Simulation summary

cubic Ba<sub>2</sub>CaWO<sub>6</sub> / HSE / computed band gap: 4.32 eV [measured: Ba2CaWO6 (I4/m): optical gap 3.6 eV (at room temperature, from the onset of optical absorption)]